- Cd2HgO3 [Cc]: HSE06+D3(BJ) calculated E_gap 1.30 eV
- Ta4Co5(100) [No. 139], 12.0 Å thick layer: HSE06 electron work function 3.75 eV
- MgAs2O6(11-20) [No. 162], 9.6 Å thick layer: SevenNet-l3i5 (machine-learned potential) specific surface energy 1.06 J m⁻²
- monoclinic Cu2GeS3: r2SCAN density 4.481 g/cm^3, mean nearest-neighbour distance 2.247 Å, lattice constant a 6.423 Å, unit-cell edge length b 11.21 Å, c lattice constant 6.444 Å, interaxial angle β in the conventional cell 109.0 ° [experimental value: density = 4.36 g/cm³, a = 5.3 Å (on the paper's own axes)]
- Ga4Al2NP5 [No. 156], neutral vacancy on the Al sublattice (site 2 of 2), 36 atoms per supercell: PBE0 (remark: doubtful: the moment doesn't fit the electron count, so bands are partly filled on this k-mesh) total spin moment m_s of the cell 1.5 μB, highest spin magnetic moment among all atomic sites 0.093 μB
- Cu2ZnI4 [I-42m], (101) surface, 5.3 Å film: sX-LDA calculated E_gap 3.82 eV [experimental value: Cu2ZnI4 (I-42m): band gap = 3.1 eV (film, optical absorption)]
- PdAu9Ag2 [No. 123], neutral Pd antisite on the Ag site, 24 atoms per supercell: r2SCAN maximum displacement of a host atom from its unrelaxed position 0.026 Å
- Pt2NiAl3 [No. 115], Hg substituting for Al (site 1 of 3), on 1 of 12 sublattice sites: LDA N(E) within ~0.4 eV of E_F 0.522 states/eV per atom
- Zn2STe [No. 160], neutral vacancy on the Te sublattice (site 2 of 2), 32-atom supercell, referenced to the pure elements: r2SCAN ΔE_f 3.01 eV
- Ta4VGe3 [No. 15], neutral vacancy on the Ge sublattice (next to 2 Ge and 8 Ta), 32 atoms per supercell: r2SCAN+SOC N(E) within ~0.4 eV of E_F 0.503 states/eV per atom
- ZrTiSi [No. 157], neutral vacancy on the Si sublattice (next to 6 Ti and 3 Zr), 27-atom supercell, referenced to the pure elements: r2SCAN ΔE_f 4.47 eV
- W4B3 [C2/m], (110) surface, 11.8 Å film: r2SCAN+SOC N(E) within ~0.2 eV of E_F 0.458 states/eV per atom
- Ti2MnRh2AuAlGa [No. 24]: r2SCAN volume 14.2 Å3/atom
- BaPtAuBi2(010) [No. 11], 9.8 Å thick layer: HSE06 calculated E_gap 0.00 eV
- Ca3Cu7Zn2 [No. 12]: r2SCAN N(E) within ~0.4 eV of E_F 0.450 states/eV per atom
- Fe3Al2Ge [No. 194], Ni substituting for Fe, on 1 of 18 sublattice sites: PBEsol N(E) within ~0.4 eV of E_F 0.604 states/eV per atom, DOS spin polarization near E_F -41.07 %, total spin moment m_s of the cell 24.44 μB, highest spin magnetic moment among all atomic sites 1.640 μB
- PdAl [P213], (110) surface, 6.9 Å film: r2SCAN mean nearest-neighbour distance 2.511 Å, slab thickness between the outermost nuclei 6.130 Å, smallest interatomic separation 2.479 Å
- Ga4GeSb2Te(100) [No. 121], 15.1 Å thick layer: PBEsol conduction band minimum below the vacuum level 4.05 eV
- HfSnGe2O8 [No. 44], neutral Sn antisite on the Ge site (site 1 of 2), 36-atom supercell, referenced to the pure elements: HSE06 (remark: doubtful: it includes the strain energy of another functional's geometry) ΔE_f -0.06 eV
- CaTaGe [P4/nmm], (101) surface, 3.6 Å film: AM05 N(E) within ~0.2 eV of E_F 0.784 states/eV per atom
- LaIrCoO6 [P312]: r2SCAN lattice constant a 5.048 Å, c lattice constant 5.192 Å
- Ti2NbAl9(001) [No. 71], 17.2 Å thick layer: r2SCAN+rVV10+SOC electron work function 4.50 eV
- Pd4Ge4Se3S [P1]: r2SCAN ΔH_f -0.45 eV per atom
- Mg6CrS8 [No. 225], neutral interstitial O, 30 atoms per supercell: PBEsol N(E) within ~0.4 eV of E_F 0.377 states/eV per atom, DOS spin polarization near E_F 56.01 %, total spin moment m_s of the cell 4.036 μB, highest spin magnetic moment among all atomic sites 2.342 μB
- RbCuO2(100) [No. 15], 12.7 Å thick layer: PBEsol IP 4.41 eV
- hexagonal diamond Si, substitutional Cu impurity, on 1 of 72 sublattice sites: r2SCAN lattice constant a 3.824 Å, c lattice constant 6.351 Å, average of the 4 shortest interatomic distances from the doping site 2.299 Å, relative change in volume per atom -0.326 %
- CaZn4Al2(101) [No. 139], 8.2 Å thick layer: optB88-vdW (remark: doubtful: it includes the strain energy of another functional's geometry) specific surface energy 0.80 J m⁻²
- SrZnGa2(001) [No. 63], 13.4 Å thick layer: rev-vdW-DF2 calculated E_gap 0.00 eV
- InGaAlSb3 [Pm], Sn substituting for Sb (next to 2 Al, 1 Ga and 1 In), 1 in 12: HSE06 calculated max. energy gap near E_F 0.675 eV, calculated HOMO-LUMO gap 0.000 eV
- KGeCl3 [No. 11], Ga substituting for Ge, on 1 of 6 sublattice sites: PBEsol substitution energy E_sub 0.33 eV
- SrMg2As2 [P-3m1], (10-11) surface, 10.1 Å film: PET-OMAD-S (machine-learned potential) specific surface energy 0.51 J m⁻²
- AlGeP [P3m1], (11-20) surface, 3.9 Å film: LDA IP 5.33 eV